When a free-standing 2D crystal of Pt₂SSe₃ (C2/m, No. 12) (1L nanosheet) is calculated with PET-MAD-S 1.6 (machine-learned potential) (remark: doubtful: it includes the strain energy of another functional's geometry), the formation energy is -0.4 eV per atom.

When Ni₂AsBi (P6̄m2, No. 187) is calculated with DFT (PBE), the density of states within about 0.4 eV of the Fermi level is 0.604 states/eV per atom.

When the (0 0 1) surface of orthorhombic perovskite SrRuO₃ (5.6-Å-thick slab) is calculated with DFT (PBE), the density of states within about 0.2 eV of the Fermi level is 0.462 states/eV per atom and the spin polarisation near the Fermi level is -50.46 %.

When the (1 1 0) surface of tetragonal CrB (4.1-Å-thick slab) is calculated with DFT (PBEsol) (remark: doubtful), the surface energy is 3.3 J/m².

When a free-standing 2D crystal of MgZnCl₄ (C2/m, No. 12) (2-layer-thick film) is calculated with PBE+D3(BJ), the ionization energy is 7.8 eV.

We ran r2SCAN+D3(BJ)-ATM on the (0 0 1) surface of YSc₂N₃ (Cmcm, No. 63) (4.7-Å-thick slab) and found that its theoretical band gap is 1.0 eV.

When stumpflite (PtSb) is calculated with DFT (PBE), the formation energy is -0.4 eV per atom. When it is measured, the formation enthalpy is -105 kJ/mol (298.15 K, direct synthesis calorimetry).

We ran DFT (PBE) on the (110) surface of CsCl-type CoSi (Pm-3m) (9.8 Å film) and found that its surface energy is 0.9 J/m².

We ran DFT (PBEsol) on B₁₂Ge₂C (Cm, No. 8) and found that its density is 3.382 g/cm³, its mean distance to the nearest neighbour is 1.705 Å, its lattice constant a is 8.717 Å, its lattice constant b is 5.982 Å, its lattice constant c is 5.886 Å and its β of the conventional cell is 113.3 °.

We ran rSCAN on the (112̄0) surface of GaAlN₂ (R3m, No. 160) (9.5-Å-thick slab) (remark: doubtful: it includes the strain energy of another functional's geometry) and found that its surface energy is 2.2 J/m².

When Ga₅P₂As₃ (I4̄m2, No. 119) is calculated with vdW-DF2, the theoretical widest gap near the Fermi level is 0.479 eV and the theoretical gap between filled and empty levels is 0.479 eV. Measurements on GaAs0.6P0.4 (alloy, F-43m) find a band gap of 1.91 eV (300 K).

When a free-standing 2D crystal of Hf₂SnS₅O is calculated with RPBE, the theoretical band gap is 1.3 eV.